Formula  Space group  Case  observed  Theory  Remark  Magnetization M [μB per atom]
Pb<sub>2</sub>MnTeO<sub>6</sub>  I4/mmm  -  -  DFT (r2SCAN)  -  0.0
CrCoBr<sub>4</sub>  Cmmm  -  -  DFT (PBE)  -  0.2
Sb<sub>2</sub>Fe<sub>4</sub>O<sub>9</sub>  Cc  -  -  PBE+U  -  1.1
MnS  I-4m2  under biaxial strain of -0.75% in the (001) plane  -  DFT (PBEsol)  -  0.0
Fe<sub>2</sub>Ni  Cmmm  -  -  DFT (PBE)  -  1.9
VW2MoS8  P3m1  at 2 GPa  -  PBE+D3(BJ)  -  0.1
FeIrNi<sub>2</sub>  Pmm2  P = 3 GPa  -  DFT (PBE)  -  1.1
La<sub>2</sub>MoFeSn<sub>2</sub>  P-4m2  -  -  DFT (PBE)  -  0.4
NiTlFeO<sub>4</sub>  Pnma  -  -  DFT (r2SCAN)  -  0.0
MgRuO<sub>3</sub>  R-3  -  -  DFT (PBEsol)  doubtful: the run may have ended in a false, metastable or unconverged electronic or spin state  0.0
CdFeO2  P4/mmm  -  -  hybrid DFT (HSE06)  -  1.0
Fe2PtPd  Pmm2  -  -  DFT (PBEsol)  -  1.6
ilmenite-type SnMnO<sub>3</sub>  -  P = 7.5 GPa  -  PBE0  -  0.0
FeCoPtNi  Pmmm  -  Fe0.25Co0.25Ni0.25Pt0.25 (alloy, Fm-3m): saturation moment per atom 1.456 μB (50 K, isothermal magnetization curve)  DFT (PBEsol)  -  1.4
AgCoCuBi  P3m1  -  -  WC  -  0.2
Ba<sub>2</sub>RuTaO<sub>6</sub>  P4/mmm  -  -  AM05  -  0.1